MACE-MPA-0 (machine-learned potential) gives BaCuLiO2 in P-4m2, no. 115 (superlattice period 2 + 2) a mean atomic volume of 16.6 A^3/atom. DFT (r2SCAN) gives MnPt4Ni3 in I4/mmm a magnetic moment of 0.96 μB per atom. revTPSS gives InOPZn in Pmc2_1, no. 26 a calculated E_g of 0.00 eV. LAK gives a two-dimensional (2D) nanosheet of ClCrS (2L, θ = 180°, Cl atop Cr) a max. atomic spin moment m_s of 3.093 μB. DFT (PBEsol) gives CdCsS3Sc in Cmcm, no. 63 (remark: doubtful: two programs disagree under PBEsol) a directionally averaged hole effective mass (harmonic mean) of 0.578 m_e. DFT (r2SCAN) gives TmCd3 in Pm-3m a mean atomic volume of 24.0 A^3/atom. Experimentally, TmCd3 (Cmcm) has a volume of 22.60 Å³/atom (diffraction). DFT (r2SCAN) gives ordered Mg0.5Cd0.5Te in P-3m1, no. 164 (superlattice period 3 + 3) a DOS within ~0.4 eV of E_F of 0.121 states/eV per atom. DFT-LDA gives CoCu2NbNiTi in P3m1, no. 156 (superlattice period 1 + 1) a calculated E_g of 0.00 eV.